Simulation summary

RhIrBaO₆ (No. 149) was studied in MN15-L, where its D(E) averaged from about 0.2 eV below to about 0.2 eV above EF equals 0.339 states/eV per atom.
AlKSeTe (No. 24) was studied in r²SCAN+D4, where its calculated lowest direct band-gap energy E_dir equals 3.077 eV.
Within MACE-MPA-0 (machine-learned potential), Zn₃AuLa₂ (No. 25) is found to have a frequency of the highest optical mode at Γ in the computed cell of 133.2 1/cm.
Within HSE06, Nb2Ge3 (I4/mmm) (on the lattice of W2Ge3) is found to have a D(E) averaged from about 0.2 eV below to about 0.2 eV above EF of 0.388 states/eV per atom.
SnVO₂ (No. 166) was studied in PBEsol+DMFT, where its largest long-lived d-shell local moment in the paramagnetic state equals 1.970 μB and its largest instantaneous d-shell magnetic moment equals 2.182 μB.
PbZn₂GeP₄ (No. 82) was studied in LDA, where its aggregate compressional wave velocity VP equals 5.141 km s⁻¹, its speed of sound (shear waves, polycrystal) equals 2.948 km s⁻¹ and its θD from the mean sound velocity equals 354.4 K.
V2SiO5 (I41/amd) (-4.5% uniaxial strain along [001]) was studied in r2SCAN, where its frequency of the lowest Γ-point optical mode (negative values denote imaginary frequencies) equals 30.51 1/cm.
Within r2SCAN, SnSi₂Ge₂ (No. 8) (at 1 GPa) (remark: without LO-TO splitting) is found to have an ω_max(Γ) of 408 1/cm.
Within CHGNet 0.3.0 (machine-learned potential), Ga5N3As2 (R3m) (remark: doubtful: it relaxed to a cell whose proportions differ from the given one's by over 8%; without LO-TO splitting) is found to have an ω_max(Γ) of 514 1/cm.
ZnPb₄SSe₄ (No. 160) was studied in r2SCAN, where its D_calc equals 6.070 g/cm³, its average nearest-neighbor distance ⟨dNN⟩ equals 2.717 Å, its unit-cell edge length a equals 4.105 Å, its lattice parameter c equals 69.86 Å and its mean distance between the lead site and the 4 closest atoms equals 2.982 Å.
Zn₂Hg₂CdSe₅ (No. 160) (+2.4% biaxial strain in the (0001) plane) was studied in HISS+SOC, where its calculated lowest direct band-gap energy E_dir equals 1.022 eV, its strain energy Es equals 9.452 meV atom⁻¹ and its mean biaxial stress (tension positive) equals 2.377 GPa.
Within LDA, CaSrN₄ (No. 5) is found to have a D(E) averaged from about 0.4 eV below to about 0.4 eV above EF of 0.457 states/eV per atom.
InYO₃ (No. 161) was studied in LDA, where its speed of sound (shear waves, polycrystal) equals 3.048 km s⁻¹ and its θD from the mean sound velocity equals 431.1 K.
TaPd (P4/mmm) was studied in HSE06, where its θD from the mean sound velocity equals 303.0 K.
When HfSrF6 (P21/c) is measured, the volume is 15.94 Å³/atom (293 K, diffraction). HfSrF₆ (No. 225) (started as Fm-3m) was studied in r²SCAN+D3(BJ)-ATM, where its volume equals 21.5 Å³ per atom.
Within PBEsol, VW (Fd-3m) (+1.5% biaxial strain in the (111) plane, other dimensions held) is found to have a calculated energy gap of 0.00 eV.
Zn₂BeTe₃ (No. 156) was studied in PBEsol, where its volume equals 26.0 Å³ per atom.
BiBaRb (No. 129) was studied in HSE06, where its calculated lowest direct band-gap energy E_dir equals 1.113 eV.
Within rev-vdW-DF2, WTaNbMo3 (Cmm2) is found to have a D(E) averaged from about 0.2 eV below to about 0.2 eV above EF of 0.536 states/eV per atom.
Pt₅NiCr₂ (No. 139) was studied in MACE-MPA-0 (machine-learned potential), where its arithmetic mean of the Voigt and Reuss shear moduli equals 108.3 GPa, its E_VRH equals 281.9 GPa, its frequency of the highest optical mode at Γ in the computed cell equals 222.6 1/cm, its formation energy referenced to the Pm3̄m phases of CrPt₃ and CrNi₃ equals -12.7 meV atom⁻¹, its ν_VRH equals 0.301 and its aggregate compressional wave velocity VP equals 4.850 km s⁻¹.
Al₅RuTi (No. 123) was studied in r2SCAN, where its D_calc equals 4.205 g/cm³, its average nearest-neighbor distance ⟨dNN⟩ equals 2.575 Å, its unit-cell edge length a equals 4.113 Å, its lattice parameter c equals 6.625 Å and its mean distance between the ruthenium site and the 8 closest atoms equals 2.474 Å.
RbBrF₆ (No. 166) (-1.5% biaxial strain in the (10-10) plane) was studied in WC, where its strain energy Es equals 0.851 meV atom⁻¹ and its mean biaxial stress (tension positive) equals -0.533 GPa.
chalcopyrite MgGeSb₂ (at 1.5 GPa) was studied in r2SCAN, where its frequency of the lowest Γ-point optical mode (negative values denote imaginary frequencies) equals 44.49 1/cm.
BaAs (No. 187) was studied in LDA, where its enthalpy of formation equals -1.03 eV/atom.